DFT results

1. Ga₂TeSe (space group R3m): PBE+D3(BJ) theoretical smallest direct gap 0.280 eV [measured: GaTe0.5Se0.5 (alloy, monoclinic, C2/m): band gap = 1.8 eV (nanostructure, photoluminescence)]
2. Ba₂Co₂OS₂F₂ (space group I4/mmm): RPBE (remark: doubtful: it includes the strain energy of another functional's geometry) formation energy -2.0 eV per atom